crystal  space group  functional  result  experimental value
As4S2Se2Br3Cl  Pm  PBE+D3(BJ)  mass per unit volume 4.583 g/cm^3; mean nearest-neighbour (NN) spacing 2.509 Å; length of lattice vector a 8.041 Å; unit cell dimension b 3.714 Å; cell length c 9.672 Å; angle between the a and c axes of the conventional cell 91.64 degrees  -
HfZrTaVTe8  P2/m  PBE+D3(BJ)  mass per unit volume 7.944 g/cm^3; mean nearest-neighbour (NN) spacing 2.799 Å; length of lattice vector a 6.521 Å; unit cell dimension b 3.763 Å; cell length c 12.97 Å; angle between the a and c axes of the conventional cell 90.14 degrees  -
SrCaBr2Cl2  R3m  DFT-PBE  mass per unit volume 3.308 g/cm^3; mean nearest-neighbour (NN) spacing 3.022 Å; length of lattice vector a 5.058 Å; cell length c 24.36 Å; avg. distance from Cl to its 4 NNs 3.080 Å; avg. distance from Br to its 4 NNs 3.081 Å  -
Na2SO4-V  -  DFT-r2SCAN  mass per unit volume 2.699 g/cm^3; mean nearest-neighbour (NN) spacing 1.724 Å; length of lattice vector a 5.856 Å; unit cell dimension b 9.732 Å; cell length c 12.27 Å; avg. distance from S to its 4 NNs 1.484 Å  density 2.68 g/cm³ (thenardite), a = 5.868, b = 9.829, c = 12.302 Å (diffraction, on the paper's own axes)
Pd4Ni2Sn3  Amm2  DFT-r2SCAN  mass per unit volume 10.26 g/cm^3; mean nearest-neighbour (NN) spacing 2.610 Å; length of lattice vector a 3.267 Å; unit cell dimension b 12.34 Å; cell length c 7.217 Å; avg. distance from Sn to its 9 NNs 2.691 Å  -
Ba4HfSnPb2O12  I4/mmm  DFT-PBEsol  mass per unit volume 8.090 g/cm^3; mean nearest-neighbour (NN) spacing 2.257 Å; length of lattice vector a 5.949 Å; cell length c 16.85 Å; avg. distance from Hf to its 6 NNs 2.082 Å; avg. distance from Sn to its 6 NNs 2.087 Å  -
Ca4SiI4  P-43m  DFT (LDA)  mass per unit volume 3.231 g/cm^3; mean nearest-neighbour (NN) spacing 3.005 Å; length of lattice vector a 7.098 Å; avg. distance from I to its 4 NNs 3.184 Å  -
BiAs3Al4O12  R3m  DFT-PBE  mass per unit volume 5.234 g/cm^3; mean nearest-neighbour (NN) spacing 1.856 Å; length of lattice vector a 10.77 Å; cell length c 6.954 Å; avg. distance from Bi to its 3 NNs 2.223 Å; avg. distance from As to its 3 NNs 1.870 Å  -
LaZn3Pt2  P6/mmm  DFT-PBEsol  mass per unit volume 11.34 g/cm^3; mean nearest-neighbour (NN) spacing 2.705 Å; length of lattice vector a 5.388 Å; cell length c 4.225 Å; avg. distance from Zn to its 6 NNs 2.647 Å; avg. distance from Pt to its 6 NNs 2.623 Å  -
Hf3SnSi2Ge2O16  Pmm2  DFT-PBE  mass per unit volume 7.085 g/cm^3; mean nearest-neighbour (NN) spacing 1.891 Å; length of lattice vector a 6.496 Å; unit cell dimension b 6.619 Å; cell length c 6.059 Å; avg. distance from Sn to its 6 NNs 2.077 Å  -
ZnSc2O4  R3m  DFT-PBEsol  mass per unit volume 4.413 g/cm^3; mean nearest-neighbour (NN) spacing 2.028 Å; length of lattice vector a 6.227 Å; cell length c 14.74 Å; avg. distance from Zn to its 4 NNs 2.068 Å  -
Zr2HfPbSi2O12  C2  DFT-PBEsol  mass per unit volume 3.643 g/cm^3; mean nearest-neighbour (NN) spacing 1.773 Å; length of lattice vector a 11.29 Å; unit cell dimension b 12.82 Å; cell length c 5.967 Å; angle between the a and c axes of the conventional cell 120.5 degrees  -
Ge4SnSiN8  Pm  DFT-PBEsol  mass per unit volume 5.115 g/cm^3; mean nearest-neighbour (NN) spacing 1.821 Å; length of lattice vector a 8.118 Å; unit cell dimension b 3.109 Å; cell length c 8.147 Å; angle between the a and c axes of the conventional cell 119.9 degrees  -
MgCd5S6  P31m  DFT-PBEsol  mass per unit volume 4.414 g/cm^3; mean nearest-neighbour (NN) spacing 2.492 Å; length of lattice vector a 7.116 Å; cell length c 6.681 Å; avg. distance from Cd to its 4 NNs 2.526 Å; avg. distance from Mg to its 4 NNs 2.448 Å  -
K2PdAs2  Cmcm  DFT-PBEsol  mass per unit volume 4.035 g/cm^3; mean nearest-neighbour (NN) spacing 2.811 Å; length of lattice vector a 6.429 Å; unit cell dimension b 14.37 Å; cell length c 5.960 Å; avg. distance from Pd to its 4 NNs 2.500 Å  a = 6.536, b = 14.121, c = 6.025 Å (on the paper's own axes)
Hf3TiMo2N6  P-62m  DFT (LDA)  mass per unit volume 11.70 g/cm^3; mean nearest-neighbour (NN) spacing 2.152 Å; length of lattice vector a 5.100 Å; cell length c 5.413 Å; avg. distance from Ti to its 6 NNs 2.132 Å; avg. distance from Mo to its 6 NNs 2.134 Å  -